Computed values

Task: estimate the r2SCAN meta-GGA result for the potassium tantalum molybdenum carbide KTa$_7$Mo$_2$C$_9$ [P4/mmm].
Answer: volume 12.2 Å^3/atom

Q: What does r2SCAN meta-GGA give for the sodium gadolinium oxide NaGdO$_2$ [I4$_1$/amd]?
A: The volume is 14.2 Å^3/atom.
Experimentally, it has a volume of 14.28 Å³/atom (diffraction).